Simulation summary

Formula & Space group & System & Theory & Remark & Result & experiment \\
\hline
AgInTe₂ (silver indium telluride) & R3m & -1.6% biaxial strain in the (11-20) plane & DFT-PBEsol & - & cell parameter along the c axis 19.03 Å; density ρ 7.545 g/cm³; mean distance to the closest neighbouring atom 2.835 Å; min. Te–1NN distance 2.759 Å; longest Te–X distance (X = first-shell neighbor) 2.975 Å; strain component in the direction normal to (112̄0) 2.130 % & unstrained AgInTe2 (chalcopyrite, I-42d): density = 6.12 g/cm³ (X-ray) \\
CaMg₄Y & P6̄m2 & +1.6% biaxial strain in the (0001) plane, other dimensions held & DFT-PBE & doubtful: it includes the strain energy of another functional's geometry & strain energy -1.331 meV/atom & - \\
rock-salt hafnium mononitride & Fm3̄m & +1.5% biaxial strain in the (001) plane & SCAN & - & N(E) within ~0.2 eV of EF 0.295 states/eV per atom; average vF 11.06 10⁵ m/s; strain energy 11.66 meV/atom; average in-plane normal stress (+ tensile, − compressive) 9.984 GPa & - \\
Ce₃Tl & Pm3̄m & +1% biaxial strain in the (001) plane & SevenNet-0 (machine-learned potential) & - & strain energy 0.918 meV/atom; average in-plane normal stress (+ tensile, − compressive) 0.499 GPa & - \\
As₃B₅GaN₃ & P6̄m2 & - & GFN1-xTB (tight binding) & doubtful: it relaxed to a cell whose proportions differ from the given one's by over 8% & volume 12.8 Å³ per atom & - \\
SiO₂ (silicon dioxide) & P3₁21 & - & DFT (LDA) & without LO-TO splitting & highest-frequency Γ mode without LO–TO splitting 1145 1/cm & highest zone-centre phonon = 1157 cm⁻¹ (1.5 K, infrared reflectivity fit) \\
CuIr₂ & I4/mcm & - & DFT-PBE & - & N(E) within ~0.2 eV of EF 1.401 states/eV per atom & - \\
GeNi₄Si₃ & R3 & - & PET-OMat-S (machine-learned potential) & - & ΔEf -0.32 eV per atom & - \\
CHfMoN & P3m1 & - & LAK & doubtful: it includes the strain energy of another functional's geometry & ΔEf -0.68 eV per atom & - \\
B20 cobalt monosilicide & P2₁3 & - & DFT-PBEsol & - & unit-cell parameter a 4.386 Å; density ρ 6.849 g/cm³; mean distance to the closest neighbouring atom 2.297 Å; min. Si–1NN distance 2.297 Å; longest Si–X distance (X = first-shell neighbor) 2.715 Å & a = 4.447 Å (FeSi type (B20), X-ray diffraction), density = 6.65 g/cm³ (cubic) \\
alpha-GeTe & R3m & - & rVV10 & - & unit-cell parameter a 4.271 Å; cell parameter along the c axis 11.15 Å; density ρ 5.663 g/cm³; mean distance to the closest neighbouring atom 2.873 Å; shortest Ge–X distance (X any atom) 2.873 Å & a = 4.156, c = 10.663 Å (rhombohedral, hexagonal axes), density = 6.2 g/cm³ (approximate) \\
AsI3 & - & sheet, +2% biaxial strain in its plane & DFT-r2SCAN & - & CBM depth below vacuum 4.15 eV & - \\
HfO₆PbSr₂ & I4/m & - & DFT-PBEsol & doubtful & harmonic average of the effective mass of holes over crystal directions 1.473 mₑ & - \\
Au2In2SnSb & Pmm2 & - & MACE-MPA-0 (machine-learned potential) & - & volume 25.9 Å³ per atom & - \\
AuInS2 & P3m1 & - & PET-MAD-S 1.6 (machine-learned potential) & - & lowest zone-center optical phonon frequency (negative if imaginary) 23.90 1/cm & - \\
LiNbF₆ (lithium hexafluoroniobate) & R3̄ & - & DFT-PBE & - & theoretical lowest direct band-gap energy E_dir 5.510 eV & - \\
BSb (boron antimonide) & P4/nmm & - & DFT (LDA) & - & ΔEf 0.93 eV per atom & - \\
Co₃Fe & P4/mmm & - & MACE-MPA-0 (machine-learned potential) & doubtful: it relaxed to a cell whose proportions differ from the given one's by over 8% & volume 11.4 Å³ per atom & - \\
WMoS4 & P-6m2 & - & B3PW91 & - & theoretical lowest direct band-gap energy E_dir 2.595 eV & WMoS4 (alloy, P63/mmc): smallest direct gap = 1.92 eV (80 K, reflectance) \\
WC-type molybdenum mononitride & P6̄m2 & +2.4% biaxial strain in the (0001) plane & rSCAN & - & volume 10.4 Å³ per atom & unstrained MoN (P63mc): volume = 10.01 Å³/atom (diffraction) \\
TiWC & P3m1 & - & optB88-vdW & - & N(E) within ~0.2 eV of EF 0.351 states/eV per atom; average vF 2.179 10⁵ m/s & - \\
AuIn₃ & C2/m & -2.25% biaxial strain in the (001) plane, other dimensions held & PW91 & - & N(E) within ~0.2 eV of EF 0.423 states/eV per atom; average in-plane normal stress (+ tensile, − compressive) -2.009 GPa & - \\
Ga₂O₄Pb & Cc & +0.75% biaxial strain in the (001) plane & DFT-PBE & doubtful & harmonic average of the effective mass of holes over crystal directions 2.696 mₑ & - \\
Cu₂Zn & I4/mmm & +1% biaxial strain in the (001) plane & DFT-PBE & - & lowest zone-center optical phonon frequency (negative if imaginary) 175.7 1/cm & - \\
Ta₂O₅ (tantala) & Pmm2 & +2% biaxial strain in the (001) plane, other dimensions held & DFT-PBE & - & theoretical lowest direct band-gap energy E_dir 2.524 eV & unstrained Ta2O5 (Amm2): band gap = 4.0 eV (powder, diffuse reflectance) \\
Cr3Si-type HgTi₃ & - & - & PET-OMat-S (machine-learned potential) & - & ΔEf -0.10 eV per atom & - \\
Fe₄LaSc & F4̄3m & - & revPBE & doubtful: it includes the strain energy of another functional's geometry & ΔEf 0.02 eV per atom & - \\
Fe₂Ni₅Pt & Pmmm & -2.4% biaxial strain in the (100) plane & PET-OMat-S (machine-learned potential) & - & volume 11.4 Å³ per atom & - \\
Bi₄IKO₆ & P6/mmm & - & DFT-PBEsol & without LO-TO splitting & highest-frequency Γ mode without LO–TO splitting 660 1/cm & - \\
Al3Mo2 & Fmmm & - & EAM (force field) & doubtful: it relaxed to a cell whose proportions differ from the given one's by over 8% & volume 16.9 Å³ per atom & - \\
K₄S₄Sn & P4̄3m & -1.5% biaxial strain in the (001) plane & PBEsol+D3(BJ) & - & theoretical band gap Eg 2.05 eV & - \\
CoIr₂ & P3̄m1 & - & PET-OMat-S (machine-learned potential) & - & volume 13.5 Å³ per atom & - \\